Calculated properties

We ran DFT (LDA) on ZrGeO4 (space group No. 115) and found that its calculated minimum vertical band gap is 0.999 eV.
We ran CAM-B3LYP on PtS (space group No. 84) (+2% equibiaxial strain in (100), other strain components zero) and found that its calculated minimum vertical band gap is 4.095 eV. Experimentally, unstrained PtS (P42/mmc) has an optical gap of 0.8 eV (300 K, direct).
We ran DFT-PBEsol on BaSrO4 (space group No. 12) (at 4 GPa) and found that its calculated minimum vertical band gap is 2.523 eV.
When MgBeZn2Se4 (space group I-42m) is calculated with DFT-PBEsol, the calculated minimum vertical band gap is 2.037 eV.
We ran WC on Ba2AuO2F (space group R-3m) and found that its calculated minimum vertical band gap is 2.311 eV.
When CsCdCoH6 (space group P312) (at 3 GPa) is calculated with DFT (LDA), the calculated minimum vertical band gap is 1.604 eV.
When C4H10N2O2 (space group No. 62) (under biaxial strain of +0.8% in the (100) plane) is calculated with rVV10, the calculated minimum vertical band gap is 4.161 eV.
When Cs4AuH3 (space group No. 69) is calculated with DFT-PBEsol, the calculated minimum vertical band gap is 1.408 eV.
When CdZn3O4 (space group No. 8) is calculated with GW (G0W0 from PBE), the calculated minimum vertical band gap is 1.131 eV. Experimentally, CdZn3O4 (alloy, P63mc) has a band gap of 2.46 eV (film, near-band-edge luminescence).
We ran DFT (r2SCAN) on Cs2PdCdBr6 (space group No. 139) and found that its calculated minimum vertical band gap is 0.988 eV.
We ran RS-DDH+SOC on Al5GaN5As (space group P1) and found that its calculated minimum vertical band gap is 2.252 eV.
We ran SOGGA11 on GaBr2 (space group C2/m) (at 6 GPa) and found that its calculated minimum vertical band gap is 2.830 eV.
When Y2Si2Se7 (space group No. 12) is calculated with DFT (LDA), the calculated minimum vertical band gap is 0.949 eV.
When Mg2Sc2O5 (space group No. 194) (uniaxially strained by -3% along [1-100]) is calculated with DFT (r2SCAN), the calculated minimum vertical band gap is 3.854 eV.
We ran hybrid DFT (HSE06) on RaAgSF (space group P4/nmm) and found that its calculated minimum vertical band gap is 2.279 eV.
We ran rev-vdW-DF2 on GeAs2Te4 (space group No. 166) (remark: doubtful: the gap is so narrow that the bands may be crossed or inverted) and found that its calculated minimum vertical band gap is 0.240 eV.
We ran HSE06+D3(BJ) on C10H12N2 (space group Cc) (at 1.5 GPa) and found that its calculated minimum vertical band gap is 3.909 eV.
When HgAl4As4Se (space group No. 160) is calculated with BLYP, the calculated minimum vertical band gap is 1.271 eV.
When InGeP (space group No. 156) (under biaxial strain of -1.5% in the (0001) plane) is calculated with B1WC, the calculated minimum vertical band gap is 0.951 eV.
When AlBP2 (space group No. 160) (same cell size and shape as AlBAs2) is calculated with hybrid DFT (HSE06), the calculated minimum vertical band gap is 1.943 eV.
We ran DFT-PBEsol on InGa2AlAs4 (space group No. 6) (uniaxially strained by +1.5% along [100], zero transverse strain) (remark: doubtful: the gap is so narrow that the bands may be crossed or inverted) and found that its calculated minimum vertical band gap is 0.074 eV.
We ran hybrid DFT (HSE06) on LaAg5Se4 (space group C2/m) (+1.6% biaxial strain in the (100) plane, other dimensions held) and found that its calculated minimum vertical band gap is 0.597 eV.
When C2H6Cd (space group No. 14) (same cell size and shape as C2H6Zn) is calculated with HSE06+D3(BJ), the calculated minimum vertical band gap is 4.679 eV.
We ran DFT (r2SCAN) on TaNb3N4 (space group No. 8) and found that its calculated minimum vertical band gap is 0.827 eV.
When CsRbK2Sr4Bi4 (space group No. 107) is calculated with DD-PBE0, the calculated minimum vertical band gap is 1.307 eV and the median of the optical transition energies is 3.493 eV.
When La2AlInO6 (space group No. 148) is calculated with GW (G0W0 from PBE), the calculated minimum vertical band gap is 6.095 eV and the median of the optical transition energies is 10.17 eV.
We ran TM on In4Ga2P5As (space group No. 156) and found that its calculated minimum vertical band gap is 0.349 eV.
We ran mBEEF on Ca4Hf3O10 (space group No. 139) and found that its calculated minimum vertical band gap is 4.396 eV.
We ran N12 on C6Br6 (space group No. 14) (under biaxial strain of -1.5% in the (100) plane) and found that its calculated minimum vertical band gap is 2.542 eV.
We ran vdW-DF-C09 on Sn2S3Se (space group No. 12) (under biaxial strain of +1% in the (001) plane) and found that its calculated minimum vertical band gap is 0.866 eV.
When C6Cl4O2 (space group No. 14) (under biaxial strain of +3% in the (001) plane) is calculated with rev-vdW-DF2, the calculated minimum vertical band gap is 1.554 eV.
When SnO (space group No. 29) (uniaxially strained by +3% along [100]) is calculated with r2SCAN+rVV10, the calculated minimum vertical band gap is 2.030 eV. Experimentally, unstrained SnO (P4/nmm) has a smallest direct gap of 2.27 eV.